Computed values

We ran SCC-DFTB (tight binding) on dhcp Ag (P = 5 GPa) and found that its volume per atom is 18.4 Å^3/atom. Experiment gives Ag (P63/mmc) at ambient pressure a volume of 18.04 Å³/atom (diffraction).

We ran PBEsol on Cu2AgSn (P-6m2, #187) and found that its volume per atom is 17.3 Å^3/atom.

We ran PBEsol on rock-salt SrSe (P = 4 GPa) and found that its volume per atom is 27.7 Å^3/atom. In the lab, SrSe (Fm-3m) at ambient pressure shows a volume of 30.23 Å³/atom (diffraction).

When CaCN2 (R-3m, #166) (biaxial ε∥ = +1.5%, (0001) plane) is calculated with WC, the volume per atom is 14.7 Å^3/atom. As measured, unstrained CaCN2 (R-3m) has a volume of 14.54 Å³/atom (diffraction).

When zinc-blende AlSb is calculated with r2SCAN, the volume per atom is 29.4 Å^3/atom. Experiment gives it a volume of 28.86 Å³/atom (diffraction).

When antifluorite Li2Te is calculated with PBEsol, the volume per atom is 22.3 Å^3/atom. Measurements on it find a volume of 22.93 Å³/atom (diffraction).

We ran PET-OMAD-S (machine-learned potential) on InAl2P2Sb (P3m1, #156) and found that its volume per atom is 24.4 Å^3/atom.

When δ-HfN is calculated with PBE, the volume per atom is 11.7 Å^3/atom. In experiments on it, the volume is 11.53 Å³/atom (diffraction).

When AlBN2 (P-4m2, #115) (biaxial ε∥ = -2%, (110) plane) is calculated with PBEsol, the volume per atom is 7.9 Å^3/atom.

When Pb4Te3S (Pm-3m) is calculated with PBE, the volume per atom is 33.8 Å^3/atom.

We ran r2SCAN on CsBr2F (P4/mmm) and found that its volume per atom is 33.4 Å^3/atom.

When NiAs-type PtSn (biaxial ε∥ = -1.2%, (0001) plane) is calculated with optB88-vdW, the volume per atom is 20.6 Å^3/atom. In the lab, unstrained PtSn (P63/mmc) shows a volume of 19.81 Å³/atom (diffraction).

We ran revTPSS on LuBi2O4Cl (P4/mmm, #123) (remark: doubtful: the result may have an error that comes from the set-up or the analysis) and found that its volume per atom is 15.6 Å^3/atom. Experiment gives it a volume of 16.18 Å³/atom (diffraction).

We ran r2SCAN on VTaCN (P-6m2) and found that its volume per atom is 11.6 Å^3/atom.

When D022 TaAl3 (P = 9 GPa) is calculated with PBEsol, the volume per atom is 14.7 Å^3/atom. In experiments on TaAl3 (I4/mmm) at ambient pressure, the volume is 15.75 Å³/atom (293 K, diffraction).

We ran PET-OMAD-S (machine-learned potential) on ZrSiSe (P4/nmm, #129) and found that its volume per atom is 18.0 Å^3/atom. In experiments on it, the volume is 18.30 Å³/atom (diffraction).

We ran LDA on W3Ni (Pm-3m, #221) and found that its volume per atom is 14.0 Å^3/atom.

When AlB2-type NbB2 (P6/mmm, #191) (-1% uniaxial strain parallel to [0001]) is calculated with rev-vdW-DF2, the volume per atom is 9.3 Å^3/atom.

We ran PBE on ordered Cs0.75K0.25I (Pm-3m, #221) and found that its volume per atom is 57.7 Å^3/atom.

We ran PBEsol on Mo2CGe (P-6m2, #187) and found that its volume per atom is 12.7 Å^3/atom.

We ran PET-OMat-S (machine-learned potential) on TaRhRu2 (P4/mmm, #123) and found that its volume per atom is 14.8 Å^3/atom.

We ran r2SCAN on ZrGeC2 (R3m, #160) and found that its volume per atom is 14.3 Å^3/atom.

We ran LDA on ordered Mg0.5Zn0.5O (R-3m, #166) and found that its volume per atom is 9.2 Å^3/atom.

We ran MS2 on theta-TaN (P-6m2) (at 3 GPa) and found that its volume per atom is 10.6 Å^3/atom. Measurements on TaN (P-6m2) at ambient pressure find a volume of 10.78 Å³/atom (diffraction).

We ran PBEsol on wurtzite GaN (P63mc) (-1.5% biaxial strain in the (0001) plane) and found that its volume per atom is 11.1 Å^3/atom. When unstrained GaN (P63mc) is measured, the volume is 11.52 Å³/atom (diffraction).

When purple gold (AuAl2) is calculated with PET-OMat-S (machine-learned potential), the volume per atom is 18.5 Å^3/atom. As measured, AuAl2 (Fm-3m) has a volume of 18.00 Å³/atom (diffraction).

We ran PBE on NbWMo2 (Fm-3m, #225) and found that its volume per atom is 16.4 Å^3/atom.

We ran LDA on ordered Mg2Si0.5Ge0.5 (P4/mmm, #123) and found that its volume per atom is 20.7 Å^3/atom.

When zinc-blende InP (F-43m, #216) is calculated with LAK, the volume per atom is 26.7 Å^3/atom. Experiment gives it a volume of 25.27 Å³/atom (diffraction).

We ran PET-OMAD-S (machine-learned potential) on γ-MoC (P-6m2, #187) and found that its volume per atom is 10.2 Å^3/atom.

We ran PBE on Ti2AlN (P63/mmc) (at 5 GPa) and found that its volume per atom is 12.9 Å^3/atom.

When β-MoSi2 (P6422) is calculated with PET-OMAD-S (machine-learned potential), the volume per atom is 13.2 Å^3/atom. Experiment gives MoSi2 (I4/mmm) a volume of 13.42 Å³/atom (diffraction).